Computed values

Q: What does PBEsol give for SrPt3Tl2 (P6/mmm)?
A: The bulk modulus is 116 GPa.

Task: estimate the PBEsol+DMFT result for Pt2Ni2GeSi (P4mm, no. 99).
Answer: largest lasting moment of a d shell in the paramagnet 0.000 μB, largest instantaneous moment of a d shell 0.955 μB and mass enhancement of the quasiparticles 1.102

Task: estimate the r2SCAN result for AuAgS4 (P2/c, no. 13).
Answer: bulk modulus 43 GPa

Task: estimate the r2SCAN result for KSeO2H (P21/m, no. 11) (remark: doubtful).
Answer: hole mass (harmonic mean over directions) 2.700 m_e

Q: What does revTPSS give for Ta2NbW5 (P-4m2)?
A: The volume is 16.4 Å³/atom.

Task: estimate the r2SCAN result for SrLaZnNbO6 (P1, no. 1) (remark: doubtful).
Answer: lowest optical phonon at the zone centre (negative if imaginary) 34.96 cm⁻¹, mean electronic relative permittivity 4.690 and long-wavelength refractive index (mean over directions) 2.166

Q: What does PBEsol give for Nb3Mo2 (I4/mmm, no. 139)?
A: The volume is 16.5 Å³/atom.

Task: estimate the r²SCAN+rVV10 result for SnGe2Se6 (C2/m, no. 12) (remark: doubtful: it relaxed to a cell whose proportions differ from the given one's by over 8%).
Answer: density of states within about 0.2 eV of the Fermi level 0.184 states/eV per atom, shear modulus (Hill average) 17.61 GPa, Young's modulus (Hill average) 44.70 GPa and Poisson's ratio (Hill average) 0.269

Q: What does optB88-vdW give for CuBi2VO6 (C2/m, no. 12)?
A: The density of states within about 0.2 eV of the Fermi level is 0.275 states/eV per atom.

Q: What does r2SCAN give for ZrMoN2 (Pmmn, no. 59)?
A: The density of states within about 0.2 eV of the Fermi level is 0.517 states/eV per atom.

Q: What does PET-MAD-S 1.6 (machine-learned potential) give for MgHg4Se3Te2 (R3m, no. 160) (remark: without LO-TO splitting)?
A: The highest zone-center phonon is 266 cm-1.

Task: estimate the PET-MAD-S 1.6 (machine-learned potential) result for Pd3PtGe4 (Pm, no. 6).
Answer: volume 16.3 Å³/atom

In experiments on Ca3NBi (Pm-3m), the volume is 23.36 Å³/atom (diffraction).
Q: What does PET-MAD-S 1.6 (machine-learned potential) give for Ca3NBi (P63/mmc, no. 194)?
A: The volume is 25.2 Å³/atom.

Task: estimate the OFR2 result for ScGaAlN3 (P3m1, no. 156) (+1% uniaxial strain along [1-100], other dimensions held).
Answer: energy relative to the unstrained cell 1.307 meV/atom and uniaxial stress, positive in tension 4.617 GPa

Task: estimate the HISS result for ScHfZnIn (P4mm, no. 99).
Answer: calculated band gap 0.00 eV

Task: estimate the HSE06 result for AgRuAu2 (I-4m2, no. 119).
Answer: magnetic moment 0.61 μB/atom

Experimentally, MoP (P-6m2) has a highest zone-centre phonon of 409 cm⁻¹ (single crystal, Raman at room temperature).
Task: estimate the r2SCAN result for WC-type molybdenum phosphide (remark: without LO-TO splitting).
Answer: highest zone-center phonon 409 cm-1

Task: estimate the PBEsol result for In3YSb2Se6 (Cm, no. 8).
Answer: calculated band gap 0.57 eV

Task: estimate the r2SCAN result for GaB4As4Sb (Imm2, no. 44) (on the lattice of GaB4P4Sb).
Answer: lowest optical phonon at the zone centre (negative if imaginary) 74.43 cm⁻¹

Measurements on unstrained MgSe (zincblende, F-43m) find a band gap of 4.0 eV.
Q: What does GLLB-SC give for rock-salt magnesium selenide (Fm-3m, no. 225) (-1% uniaxial strain along [111])?
A: The calculated band gap is 3.83 eV.

Q: What does r²SCAN+D4 give for BaLa2S4 (Fd-3m) (remark: doubtful: it includes the strain energy of another functional's geometry)?
A: The formation energy is -2.49 eV/atom.

Task: estimate the HISS result for ErCu4Zn (F-43m, no. 216) (on the lattice of ScCu4Zn).
Answer: density of states within about 0.2 eV of the Fermi level 0.350 states/eV per atom, spin polarisation near the Fermi level -0.34 % and largest spin moment on one atom 3.019 μB

Q: What does HSE06 give for Ca2ZnSn (P4/mmm, no. 123) (remark: without LO-TO splitting)?
A: The highest zone-center phonon is 205 cm-1.

Q: What does HSE06 give for Ag2CdPbS2Se2 (Fmm2, no. 42)?
A: The volume is 27.2 Å³/atom.